First-principles data

compound, space group, case, theory, remark, static relative permittivity, experiment
rhombohedral Al2GaSc2N5, R-3m, in the unit cell of Sc2InAl2N5, DFT (PBEsol), -, 64.8, -
trigonal GaAlN2, P3m1, "under uniaxial strain of -1.5% in the [1-100] direction, other dimensions fixed", DFT (PBE), -, 9.5, -
orthorhombic GaLiAsCl, I2_12_12_1, under 6 GPa pressure, DFT (PBE), doubtful, 12.1, -
2H-tungsten(IV) selenide, -, under 1 GPa pressure, PBE+D3(BJ), -, 13.6, WSe2 (P63/mmc) at ambient pressure: static permittivity 16 (in the basal plane)
tetragonal perovskite strontium hafnium oxide, -, -, DFT (PBEsol), -, 34.9, SrHfO3 (Pnma): static permittivity 28 (single crystal)
tetragonal lithium indate, -, -3% equibiaxial strain in (001), DFT (PBEsol), -, 18.2, -
cubic perovskite caesium magnesium fluoride, -, -, DFT (PBE), -, 8.3, -
zinc-blende GaN, F-43m, +3% uniaxial strain along [111], DFT (PBE), -, 11.6, "unstrained GaN (zincblende, F-43m): static permittivity 9.4 (300 K)"
NaMgF3, Cmcm, -, DFT (PBEsol), -, 6.3, -
monoclinic AlB2N2P, Cm, uniaxially strained by -1% along [001], PBE+D3(BJ), -, 10.1, -
tetragonal SnTiSr2O6, I4/m, -, DFT (PBE), -, 35.4, -
KF, Fm-3m, +2% uniaxial strain along [001], PBE+D3(BJ), -, 6.2, unstrained KF (Fm-3m): static permittivity 5.46 (tabulated)
GaAlP2, P-4m2, "-2.4% biaxial strain in the (100) plane, other dimensions held", DFT (PBEsol), doubtful, 11.3, -
Al2CS, R3m, -, DFT (PBEsol), -, 11.4, -
trigonal ZnMgO2, P3m1, +1.6% equibiaxial strain in (0001), DFT (PBE), -, 8.2, -
monoclinic hafnium(IV) selenide, P2_1/c, "+2% biaxial strain parallel to (100), zero out-of-plane strain", DFT (PBE), doubtful, 25.4, "unstrained HfSe2 (CdI2 type, P-3m1): static permittivity 38.2 (in the basal plane, 298 K, from oscillator fit to reflectance, infrared reflectance)"
alpha-cristobalite silicon(IV) oxide, P4_12_12, -, DFT-LDA, -, 4.1, "static permittivity 3.81 (cristobalite, ceramic, microwave frequency)"
trirutile magnesium ditantalate, -, under 12 GPa pressure, DFT (PBEsol), -, 26.2, "MgTa2O6 (P42/mnm) at ambient pressure: static permittivity 28 (powder, microwave dielectric measurement)"
rhombohedral calcium nitride chloride, R-3m, uniaxially strained by -1% along [0001], DFT (PBEsol), -, 13.4, -
Li2NbPO6, R3, -, DFT (PBE), -, 16.7, -
InF3, R-3c, -, DFT (PBE), -, 6.2, -
orthorhombic RbK5S6, Amm2, "-4.5% biaxial strain parallel to (100), zero out-of-plane strain", DFT (PBE), -, 5.3, -
nitratine (nitrate of soda), -, "-3% biaxial strain parallel to (0001), zero out-of-plane strain", DFT (PBE), -, 5.7, unstrained NaNO3 (R-3c): static permittivity 5.2 (293 K)
trigonal Al5GaP3As3, P3m1, +1% equibiaxial strain in (0001), r2SCAN meta-GGA, -, 10.4, -
rocksalt lithium chloride, -, +2% equibiaxial strain in (001), r2SCAN meta-GGA, -, 15.7, "unstrained LiCl (NaCl type, Fm-3m): static permittivity 11.05"
hexagonal Al2SeS, P-6m2, +2.25% equibiaxial strain in (0001), PBE+D3(BJ), -, 8.4, -
triclinic scandium orthotantalate, P-1, -, DFT (PBEsol), -, 19.9, -
rhombohedral Cu3AgO2, R-3m, -, DFT (PBEsol), doubtful, 11.2, -
tetragonal zirconium orthogermanate, I-4m2, -, DFT-LDA, -, 12.2, -
tetragonal caesium azide, P4/mmm, -, DFT (PBEsol), -, 6.6, -
θ-Al2O3, C2/m, +1% uniaxial strain along [001], DFT (PBEsol), -, 8.9, unstrained Al2O3 (alumina): static permittivity 9.4 (polycrystal)
AlInGa2O6, P-3m1, -, DFT (PBEsol), -, 16.6, -